Calculated properties

Calculations on Ni3Co (space group #129) with PET-OMat-S (machine-learned potential) yield an incompressibility of 193 GPa.
With PBEsol, we obtain for GaFe5 (space group #65) an enthalpy of formation of -0.1 eV per atom.
Calculations on ordered CdS0.25Se0.5Te0.25 (space group #121) with PBEsol yield a G_Hill of 15.78 GPa, a VRH Young's modulus of 43.00 GPa, an elastic stiffness constant C11 of 64.28 GPa, an elastic stiffness constant C12 of 45.88 GPa and an elastic stiffness constant C13 of 46.09 GPa.
Calculations on ZnAuPtPd (space group #139) with vdW-DF2 yield an electronic DOS in a window of about ±0.2 eV centered on the Fermi energy of 0.321 states/eV per atom.
With evGW0@r²SCAN, we obtain for ZrSeTe (space group #24) (+1% [010] uniaxial strain, lateral dimensions fixed) a calculated E_gap of 2.4 eV.
Calculations on V6C3P (space group R3) with PET-OMAD-S (machine-learned potential) yield a lowest ω_opt(Γ) (< 0 if imaginary) of 148.1 cm^-1.
Calculations on demicheleite-(Cl) (BiSCl) with PET-MAD-S 1.6+D3(BJ) (machine-learned potential) yield an average volume per atom of 26 Å3/atom. In the lab, it shows a volume of 25.79 Å³/atom (diffraction).
With r2SCAN, we obtain for ZnCu2GeS3Te (space group #8) an average volume per atom of 20 Å3/atom.
With r²SCAN+rVV10, we obtain for NbWSeTe3 (space group #156) an average volume per atom of 25 Å3/atom.
With PET-OMAD-S (machine-learned potential), we obtain for MgCd4S3Se2 (space group R3m) an enthalpy of formation of -0.7 eV per atom.
With r²SCAN+SOC, we obtain for V5CuC2 (space group Immm) (remark: doubtful: it includes the strain energy of another functional's geometry) an enthalpy of formation of -0.4 eV per atom.
Calculations on Lu2CoGa8 (space group P4/mmm) with PBEsol yield a calculated E_gap of 0.0 eV. When it is measured, the band gap is 0 eV (a metal, no gap).
With PET-MAD-S 1.6 (machine-learned potential), we obtain for Mg2AgCl5 (space group Cmcm) (remark: without LO-TO splitting) a highest optical phonon frequency at Γ of 334 cm^-1.
Calculations on Al2Co4NiCr (space group #166) with AM05 (remark: doubtful: it includes the strain energy of another functional's geometry) yield an enthalpy of formation of -0.2 eV per atom.
With PBEsol, we obtain for AgCsS3 (space group #15) (biaxially strained by +2% in the (001) plane) a harmonic mean of the directional hole effective masses of 1.413 m0, a strain energy per atom of 1.382 meV per atom and an average in-plane stress (tensile positive) of 0.438 GPa.
With r2SCAN, we obtain for GaNiTa (space group #63) a density of 12.10 g cm⁻³, an avg. NN distance r_NN of 2.517 angstrom, a unit-cell parameter a of 3.967 angstrom, a unit-cell edge length b of 10.93 angstrom, a lattice parameter c of 3.920 angstrom and a shortest interatomic distance involving Ni of 2.488 angstrom.